GGA-PBEsol run on defect chalcopyrite cadmium aluminum selenide (space group I4̄, no. 82) finished: elastic tensor component C44 = 30.09 GPa, νH = 0.268, polycrystalline P-wave velocity = 3.746 km s⁻¹, transverse sound velocity vt of the polycrystalline aggregate = 2.109 km s⁻¹, Debye temperature from elastic wave velocities = 238.0 K
optB88-vdW run on sodium (space group Im3̄m, no. 229) finished: elastic tensor component C44 = 7.03 GPa, νH = 0.308 [experiment: C44 4.34 GPa (bcc, single crystal, 299 K), Poisson's ratio 0.342 (bcc)]
GGA-PBEsol run on B1 magnesium oxide finished: elastic tensor component C44 = 146.1 GPa, νH = 0.187, polycrystalline P-wave velocity = 9.609 km s⁻¹, transverse sound velocity vt of the polycrystalline aggregate = 5.963 km s⁻¹, Debye temperature from elastic wave velocities = 929.8 K [experiment: C44 148 GPa (single crystal, 293 K, ultrasonic), Poisson's ratio 0.18 (298 K), longitudinal speed of sound 9.68 km/s (periclase, 298 K, isotropic average from elastic moduli), transverse speed of sound 6.046 km/s (rock salt, 298 K, Hill average of single-crystal elastic constants, ultrasonic pulse), Debye temperature 942 K (periclase)]
PET-OMat-S (machine-learned potential) run on CaCP₂ (space group R3̄m, no. 166) finished: elastic tensor component C44 = 3.28 GPa, νH = 0.403, polycrystalline P-wave velocity = 4.648 km s⁻¹, transverse sound velocity vt of the polycrystalline aggregate = 1.870 km s⁻¹, Debye temperature from elastic wave velocities = 209.0 K
PET-OMAD-S (machine-learned potential) run on strontium nitride chloride (space group R3̄m, no. 166) finished: elastic tensor component C44 = 28.80 GPa, νH = 0.248, polycrystalline P-wave velocity = 4.688 km s⁻¹, transverse sound velocity vt of the polycrystalline aggregate = 2.712 km s⁻¹, Debye temperature from elastic wave velocities = 318.3 K
PET-OMAD-S (machine-learned potential) run on GaAlSb2 (space group R-3m) finished: elastic tensor component C44 = 41.14 GPa, νH = 0.357, polycrystalline P-wave velocity = 3.740 km s⁻¹, transverse sound velocity vt of the polycrystalline aggregate = 1.764 km s⁻¹, Debye temperature from elastic wave velocities = 207.4 K
PET-OMAD-S (machine-learned potential) run on alpha-Zr (space group P63/mmc) finished: elastic tensor component C44 = 25.13 GPa, νH = 0.352, polycrystalline P-wave velocity = 4.319 km s⁻¹, transverse sound velocity vt of the polycrystalline aggregate = 2.064 km s⁻¹, Debye temperature from elastic wave velocities = 244.9 K [experiment: C44 32 GPa (hcp, single crystal, 298 K), Poisson's ratio 0.35 (α (hcp), 298 K), longitudinal speed of sound 4650 m/s, or 4.65 km/s (hexagonal, 298 K), transverse speed of sound 2.403 km/s (polycrystal, 298 K, ultrasonic), Debye temperature 291 K (α (hcp))]
PET-OMAD-S (machine-learned potential) run on ε-titanium hydride (space group I4/mmm, no. 139), at 12 GPa finished: elastic tensor component C44 = 31.33 GPa, νH = 0.411, polycrystalline P-wave velocity = 7.270 km s⁻¹, transverse sound velocity vt of the polycrystalline aggregate = 2.819 km s⁻¹, Debye temperature from elastic wave velocities = 511.0 K
PET-OMAD-S (machine-learned potential) run on tungsten niobium silicide WNbSi₄ (space group P4/mmm, no. 123) finished: elastic tensor component C44 = 150.1 GPa, νH = 0.206, polycrystalline P-wave velocity = 6.869 km s⁻¹, transverse sound velocity vt of the polycrystalline aggregate = 4.179 km s⁻¹, Debye temperature from elastic wave velocities = 571.9 K
MACE-MPA-0 (machine-learned potential) run on PtAgCu2 (space group I-4m2) finished: elastic tensor component C44 = 54.39 GPa, νH = 0.388
PET-OMAD-S (machine-learned potential) run on L10 AuCu (space group P4/mmm), at 9 GPa finished: elastic tensor component C44 = 86.36 GPa, νH = 0.383, polycrystalline P-wave velocity = 4.122 km s⁻¹, transverse sound velocity vt of the polycrystalline aggregate = 1.795 km s⁻¹, Debye temperature from elastic wave velocities = 253.6 K
PET-OMAD-S (machine-learned potential) run on B₂NAs (space group P4̄m2, no. 115) finished: elastic tensor component C44 = 167.9 GPa, νH = 0.233, hardness (Vickers, empirical estimate) = 19.21 GPa, polycrystalline P-wave velocity = 8.701 km s⁻¹, transverse sound velocity vt of the polycrystalline aggregate = 5.136 km s⁻¹, Debye temperature from elastic wave velocities = 799.5 K